Computed values

Within GGA-PBEsol, the indium gold sulfide InAuS3 in Cc, No. 9 (biaxial ε∥ = +0.75%, (001) plane) (remark: doubtful) is found to have a hole mass (harmonic mean over directions) of 1.417 m_e.
Within LDA, WMo3Se3Te5 in P3m1 (remark: doubtful) is found to have a hole mass (harmonic mean over directions) of 2.358 m_e.
When unstrained SrTiO3 (Pm-3m) is measured, the volume is 11.91 Å³/atom (diffraction). Within LDA, cubic SrTiO3 in Pm-3m (-3% uniaxial strain along [001]) is found to have a volume of 11.3 Å³/atom.
ordered InSe0.25S0.75 in P1, No. 1 (biaxial ε∥ = -0.75%, (001) plane) was studied in HSE06@PBE, where its calculated band gap equals 1.71 eV.
Within GGA-PBE, Ag3Hg in Pm-3m is found to have a density of states within about 0.2 eV of the Fermi level of 0.255 states/eV per atom and a mean Fermi velocity of 13.27 10⁵ m/s.
PdNi intermetallic in R-3m, No. 166 ((0001) plane strained biaxially by +2%, remaining dimensions unchanged) was studied in GGA-PBEsol, where its density of states within about 0.2 eV of the Fermi level equals 1.608 states/eV per atom, its mean Fermi velocity equals 2.861 10⁵ m/s, its spin polarisation near the Fermi level equals -78.05 %, its largest spin moment on one atom equals 0.870 μB, its energy relative to the unstrained cell equals 13.93 meV/atom and its mean in-plane stress, positive in tension equals 8.566 GPa.
Within optB86b-vdW, ordered Hf0.5Zr0.5 in P-3m1, No. 164 (lattice parameters set to ZrTi values) is found to have a density of states within about 0.2 eV of the Fermi level of 0.877 states/eV per atom and a mean Fermi velocity of 3.468 10⁵ m/s.
the zirconium hafnium oxide Zr2HfO6 in P-3m1, No. 164 (at 5 GPa) was studied in GGA-PBE, where its lowest optical phonon at the zone centre (negative if imaginary) equals 93.74 cm⁻¹.
AuAlAsCl in R3m, No. 160 was studied in SevenNet-0 (machine-learned potential), where its volume equals 24.8 Å³/atom.
In the lab, unstrained Si3N4 (P31c) shows an optical gap of 5.6 eV (powder, diffuse reflectance edge). alpha-silicon nitride (-2.4% uniaxial deformation along [11-20]) was studied in GFN1-xTB (tight binding), where its calculated band gap equals 4.85 eV.
Within GGA-PBEsol, the silver copper chloride Ag3Cu2Cl5 in C2/m, No. 12 is found to have a shortest distance from Cl to its first shell of neighbours of 2.281 Å and a longest distance from Cl to its first shell of neighbours of 2.686 Å.
AgY3S3TeSe in P-6, No. 174 was studied in rSCAN (remark: doubtful: it includes the strain energy of another functional's geometry), where its formation energy equals -1.43 eV/atom.